{"compound": "lanthanum dititanate pyrochlore", "method": "DFT (PBE)", "V/N [Å³ per atom]": 13, "experiment": "La2Ti2O7 (P21): volume 12.65 Å³/atom (diffraction)"}
{"compound": "trigonal KAlMo2O8 (potassium aluminum molybdate)", "space_group": "P-3m1", "method": "DFT (PBEsol)", "low-frequency dielectric constant": 7}
{"compound": "rhombohedral germanium telluride", "system": "+1.6% isotropic strain within the (0001) plane", "method": "HSE06@PBE", "theoretical lowest direct bandgap [eV]": 0.779}
{"compound": "monoclinic ordered InP0.625Sb0.375", "space_group": "Pm", "method": "DFT (PBE)", "V/N [Å³ per atom]": 30}
{"compound": "monoclinic MoSnPt2S8", "space_group": "C2/m", "method": "DFT (PBE)", "mean distance between the molybdenum site and the 6 closest atoms [Å]": 2.457}
{"compound": "cubic K2TaSbO6", "space_group": "Fm-3m", "method": "PET-OMAD-S (machine-learned potential)", "V/N [Å³ per atom]": 13}
{"compound": "tetragonal AgPb3", "space_group": "I4/mmm", "system": "+1.5% isotropic strain within the (100) plane", "method": "EAM (force field)", "V/N [Å³ per atom]": 27}
{"compound": "monoclinic Si2GeO6", "space_group": "C2", "system": "+2.25% biaxial strain parallel to (001), zero out-of-plane strain", "method": "DFT (PBEsol)", "effective mass of electrons [m0]": 0.54}